At the MACE-MPA-0 (machine-learned potential) level, NaScAg₂Cl₆ (space group R3) (external pressure of 6 GPa) shows an elastic constant C44 of 13.74 GPa, a Poisson's ratio (Hill average) of 0.419, a longitudinal speed of sound in a polycrystal of 4.249 km/s, a transverse speed of sound in a polycrystal of 1.589 km/s and an elastic Debye temperature of 193.1 K.
At the PET-MAD-S 1.6 (machine-learned potential) level, Y₃CuAg₂Mg₃ (space group P-62m) shows an elastic constant C44 of 37.15 GPa, a Poisson's ratio (Hill average) of 0.357, a longitudinal speed of sound in a polycrystal of 3.959 km/s, a transverse speed of sound in a polycrystal of 1.867 km/s and an elastic Debye temperature of 220.2 K.
According to MACE-MPA-0 (machine-learned potential), BaGe₇P₁₂ (space group R-3) has an elastic constant C44 of 21.13 GPa, a Poisson's ratio (Hill average) of 0.280, a longitudinal speed of sound in a polycrystal of 4.581 km/s, a transverse speed of sound in a polycrystal of 2.532 km/s and an elastic Debye temperature of 301.2 K.
At the PET-OMAD-S (machine-learned potential) level, Al₂Ga₃P₄As (space group R3m) shows an elastic constant C44 of 37.37 GPa, a Poisson's ratio (Hill average) of 0.266, a Vickers hardness (empirical estimate) of 6.429 GPa, a longitudinal speed of sound in a polycrystal of 6.006 km/s, a transverse speed of sound in a polycrystal of 3.393 km/s and an elastic Debye temperature of 408.9 K.
According to DFT-PBEsol, Mn₄SnC₂As (space group P-6m2) (remark: not the ground state) has an elastic constant C44 of 83.75 GPa, a Poisson's ratio (Hill average) of 0.309, a longitudinal speed of sound in a polycrystal of 6.132 km/s, a transverse speed of sound in a polycrystal of 3.222 km/s and an elastic Debye temperature of 475.9 K.
At the DFT-r2SCAN level, ordered In₀.₅Ga₀.₅As (space group P-4m2) (constrained to the InGaSb₂ lattice) shows an elastic constant C44 of 26.79 GPa, a Poisson's ratio (Hill average) of 0.005, a longitudinal speed of sound in a polycrystal of 3.378 km/s, a transverse speed of sound in a polycrystal of 2.383 km/s and an elastic Debye temperature of 242.4 K.
According to MACE-MPA-0 (machine-learned potential), Zr₈NiRuGa₂ (space group P422) has an elastic constant C44 of 40.86 GPa, a Poisson's ratio (Hill average) of 0.344, a longitudinal speed of sound in a polycrystal of 4.601 km/s, a transverse speed of sound in a polycrystal of 2.246 km/s and an elastic Debye temperature of 277.0 K.
According to EAM (force field), Ti₂PtAl₃ (space group P6₃/mmc) (remark: doubtful: it relaxed to a cell whose proportions differ from the given one's by over 8%) has an elastic constant C44 of 17.46 GPa, a Poisson's ratio (Hill average) of 0.400, a longitudinal speed of sound in a polycrystal of 4.532 km/s, a transverse speed of sound in a polycrystal of 1.853 km/s and an elastic Debye temperature of 244.9 K.
At the MACE-MPA-0 (machine-learned potential) level, Ba₂SnGeO₆ (space group P4/mmm) shows an elastic constant C44 of 98.55 GPa, a Poisson's ratio (Hill average) of 0.232, a longitudinal speed of sound in a polycrystal of 6.098 km/s, a transverse speed of sound in a polycrystal of 3.603 km/s and an elastic Debye temperature of 497.4 K.
At the PET-OMAD-S (machine-learned potential) level, strontium digallide (space group P6/mmm) shows an elastic constant C44 of 24.90 GPa, a Poisson's ratio (Hill average) of 0.222, a longitudinal speed of sound in a polycrystal of 3.886 km/s, a transverse speed of sound in a polycrystal of 2.322 km/s and an elastic Debye temperature of 261.6 K.
At the MACE-MPA-0 (machine-learned potential) level, Ta2Ti3C2N3 (space group P3m1) shows an elastic constant C44 of 18.30 GPa and a Poisson's ratio (Hill average) of 0.371.
At the DFT-PBEsol level, Rb₂LiMnH₆ (space group P-3m1) shows an elastic constant C44 of 5.18 GPa, a largest spin moment on one atom of 2.043 μB, a magnetocrystalline anisotropy (positive for an easy axis) of -0.077 meV/atom, a magnetocrystalline anisotropy per volume (positive for an easy axis) of -0.862 MJ/m³, a Poisson's ratio (Hill average) of 0.246 and a longitudinal speed of sound in a polycrystal of 3.359 km/s.
At the DFT-PBEsol level, ScCd2Zn (space group Fm-3m) shows an elastic constant C44 of 47.56 GPa, a Poisson's ratio (Hill average) of 0.348, a longitudinal speed of sound in a polycrystal of 3.913 km/s, a transverse speed of sound in a polycrystal of 1.889 km/s and an elastic Debye temperature of 238.2 K.
According to SevenNet-l3i5 (machine-learned potential), NbP (space group I41md) has an elastic constant C44 of 100.1 GPa, a Poisson's ratio (Hill average) of 0.278, a longitudinal speed of sound in a polycrystal of 7.162 km/s, a transverse speed of sound in a polycrystal of 3.970 km/s and an elastic Debye temperature of 521.2 K. In experiments on NbP (I41md), the C44 is 109 GPa (tetragonal non-centrosymmetric, single crystal, 77 K, ultrasound pulse-echo).
According to DFT-PBEsol, Ti4VAl3 (space group I4/mmm) has an elastic constant C44 of 102.6 GPa, a Poisson's ratio (Hill average) of 0.330, a longitudinal speed of sound in a polycrystal of 6.706 km/s, a transverse speed of sound in a polycrystal of 3.380 km/s and an elastic Debye temperature of 453.0 K.
At the MACE-MPA-0 (machine-learned potential) level, Nb₃MnO₆ (space group P6₃22) shows an elastic constant C44 of 12.60 GPa and a Poisson's ratio (Hill average) of 0.319.
According to PET-OMat-S (machine-learned potential), Rb₂Sc₂Bi₂Se (space group I4/mmm) has an elastic constant C44 of 6.79 GPa, a Poisson's ratio (Hill average) of 0.241, a longitudinal speed of sound in a polycrystal of 2.900 km/s, a transverse speed of sound in a polycrystal of 1.694 km/s and an elastic Debye temperature of 169.7 K.
According to EAM (force field), Co₃Fe (space group P6₃/mmc) has an elastic constant C44 of 55.25 GPa, a Poisson's ratio (Hill average) of 0.361, a longitudinal speed of sound in a polycrystal of 5.298 km/s, a transverse speed of sound in a polycrystal of 2.473 km/s and an elastic Debye temperature of 370.3 K.
At the PET-OMAD-S (machine-learned potential) level, Cu2ZnPbS4 (space group P-42m) shows an elastic constant C44 of 33.88 GPa, a Poisson's ratio (Hill average) of 0.340, a longitudinal speed of sound in a polycrystal of 4.329 km/s, a transverse speed of sound in a polycrystal of 2.129 km/s and an elastic Debye temperature of 261.6 K.
At the PET-OMat-S (machine-learned potential) level, TaTiAlMo₅ (space group I4mm) shows an elastic constant C44 of 55.77 GPa, a Poisson's ratio (Hill average) of 0.368, a longitudinal speed of sound in a polycrystal of 5.289 km/s, a transverse speed of sound in a polycrystal of 2.417 km/s and an elastic Debye temperature of 321.9 K.
At the PET-OMAD-S (machine-learned potential) level, Zn₃STe₂ (space group P3m1) shows an elastic constant C44 of 21.08 GPa, a Poisson's ratio (Hill average) of 0.301, a longitudinal speed of sound in a polycrystal of 4.044 km/s, a transverse speed of sound in a polycrystal of 2.156 km/s and an elastic Debye temperature of 245.3 K.
According to PET-MAD-S 1.6 (machine-learned potential), Sr3Mg2Ag2P4 (space group P-3m1) has an elastic constant C44 of 38.72 GPa, a Poisson's ratio (Hill average) of 0.211, a longitudinal speed of sound in a polycrystal of 5.127 km/s, a transverse speed of sound in a polycrystal of 3.104 km/s and an elastic Debye temperature of 357.4 K.
At the PET-OMat-S (machine-learned potential) level, Sn2Ge3Te5 (space group R-3m) shows an elastic constant C44 of 42.26 GPa, a Poisson's ratio (Hill average) of 0.245, a longitudinal speed of sound in a polycrystal of 3.477 km/s, a transverse speed of sound in a polycrystal of 2.021 km/s and an elastic Debye temperature of 216.6 K.
According to AM05+SOC, B2 NiAl (space group Pm-3m) has an elastic constant C44 of 131.7 GPa, a Poisson's ratio (Hill average) of 0.296, a longitudinal speed of sound in a polycrystal of 6.809 km/s, a transverse speed of sound in a polycrystal of 3.666 km/s and an elastic Debye temperature of 536.4 K. When NiAl (Pm-3m) is measured, the C44 is 112 GPa (B2, single crystal, 298 K) and the Poisson's ratio is 0.307.